First-principles data

HfGa2 in #141, (001) face; r²SCAN; γ_surf: 1.40 J/m²
InAsO4 in #88, (001) face; r²SCAN+rVV10; E_vac − E_VBM: 8.28 eV
CeN in #225, ISPIN = 1; PBE; volume: 16.1 Å³/atom; vs lab value: CeN (Fm-3m): volume = 15.73 Å³/atom (diffraction)
fourfold vacancy beside Sr in HfO2 at Δμ(O) = −1.9 eV; HSE06; thermal trap depth of the first electron: 1.85 eV
Ba3Al2Ge2 in #71; r²SCAN+rVV10; density ρ: 4.59 g/cm^3; energy relative to competing phases: -21 meV per atom; cohesion energy: 3.78 eV/atom; density of states at the Fermi level: 0.38 per eV per atom
LaPdBi in Pmmn, (001) surface; r²SCAN+rVV10; γ_surf: 0.63 J/m²
Zr2Au in I4/mmm, (001) surface, another cut; r²SCAN+rVV10; γ_surf: 1.86 J/m²
NaBiGe2Cl14 in P-31c; vdW-DF-cx; volume: 32.8 Å³/atom
LaRu2RhB2 in #65; r²SCAN; net magnetic moment μ: 0.00 μB per atom
KSrLaF6 in #44; r²SCAN; theoretical band gap Eg: 7.27 eV
Pt–GaP(110) junction with 2 ML of MgS inserted at the interface; LDA; Schottky barrier to the conduction band: 2.00 eV; log10 of the mid-gap state density: 13.02 per eV and cm²; work of separation per unit area: 1.39 J/m²; Fermi-level pinning factor S: 0.26
LuAgGe in P-62m; r²SCAN; net magnetic moment μ: 0.00 μB per atom